First-principles data

α-quartz silica
functional: non-SCC DFTB (tight binding)
mean atomic volume: 12.3 Å^3/atom
measured: volume = 12.55 Å³/atom (diffraction)